Simulation summary

ordered In$_{0.5}$Ga$_{0.25}$Al$_{0.25}$P in No. 7, point defect In$_{\mathrm{P}}$[0] (next to 1 Al, 2 Ga and 1 In), 32-atom supercell
functional: HSE06
remark: doubtful: the moment doesn't fit the electron count, so bands are partly filled on this k-mesh
theoretical largest spacing between adjacent energy levels near the Fermi level: 0.323 eV
theoretical energy gap between occupied and unoccupied states: 0.000 eV
net μ$_{spin}$ per cell: 1 Bohr magnetons
largest atomic spin magnetic moment: 0.120 Bohr magnetons
experiment: undoped In0.5Ga0.25Al0.25P (alloy, F-43m): band gap = 2.25 eV (disordered alloy, at direct-indirect crossover composition)

Ba$_2$In$_2$O$_5$ (barium indate) in No. 12, point defect Pb$_{\mathrm{In}}$, 1/8 substitution
functional: HSE06
theoretical largest spacing between adjacent energy levels near the Fermi level: 1.110 eV
theoretical energy gap between occupied and unoccupied states: 0.760 eV
net μ$_{spin}$ per cell: 1 Bohr magnetons
largest atomic spin magnetic moment: 0.264 Bohr magnetons
experiment: Ba2In2O5 (Ima2): optical gap = 2.94 eV (at an unstated temperature, by diffuse reflectance spectroscopy, on a polycrystal)

NaIBr$_3$ in No. 2
functional: CAM-B3LYP
theoretical largest spacing between adjacent energy levels near the Fermi level: 5.420 eV
theoretical energy gap between occupied and unoccupied states: 5.420 eV

In3AlAs2Sb2 in C2, Zn substituting for Al, 1 in 5
functional: HSE06
theoretical largest spacing between adjacent energy levels near the Fermi level: 0.466 eV
theoretical energy gap between occupied and unoccupied states: 0.000 eV

ordered Mg$_{0.5}$Cd$_{0.5}$S$_{0.5}$Te$_{0.5}$ in No. 156
functional: HISS
theoretical largest spacing between adjacent energy levels near the Fermi level: 1.591 eV
theoretical energy gap between occupied and unoccupied states: 1.591 eV

BiGaO$_3$ in No. 54, point defect As$_{\mathrm{Bi}}$, 1/8 substitution
functional: DSH
theoretical largest spacing between adjacent energy levels near the Fermi level: 3.850 eV
theoretical energy gap between occupied and unoccupied states: 3.850 eV

low-pressure magnesium boron nitride, point defect P$_{\mathrm{N}}$ (5-fold site), 1/24 substitution
functional: DD-PBE0
theoretical largest spacing between adjacent energy levels near the Fermi level: 2.407 eV
theoretical energy gap between occupied and unoccupied states: 2.407 eV

K$_2$NaNbO$_4$ in No. 82, point defect Sr$_{\mathrm{K}}$ (site 2 of 2), 1/10 substitution
functional: AM05
theoretical largest spacing between adjacent energy levels near the Fermi level: 3.840 eV
theoretical energy gap between occupied and unoccupied states: 0.000 eV

Sr4Sn2PO7 in Cmm2, far pair
functional: HSE06
theoretical largest spacing between adjacent energy levels near the Fermi level: 1.477 eV
theoretical energy gap between occupied and unoccupied states: 0.000 eV
net μ$_{spin}$ per cell: 2 Bohr magnetons
largest atomic spin magnetic moment: 0.351 Bohr magnetons

GaAl$_4$NAs$_4$ in No. 8, point defect Se$_{\mathrm{As}}$ (site 1 of 4), 1/20 substitution
functional: r2SCAN
theoretical largest spacing between adjacent energy levels near the Fermi level: 1.002 eV
theoretical energy gap between occupied and unoccupied states: 0.000 eV

AuPO$_4$ (gold(III) phosphate) in No. 15, point defect Se$_{\mathrm{O}}$ (site 2 of 2), doped with 12.5% selenium
functional: HSE06
remark: doubtful
theoretical largest spacing between adjacent energy levels near the Fermi level: 2.453 eV

Mo4S3Te5 in P1, Se substituting for S (site 1 of 3), 1 in 6
functional: HSE06@PBE
theoretical largest spacing between adjacent energy levels near the Fermi level: 0.881 eV
theoretical energy gap between occupied and unoccupied states: 0.881 eV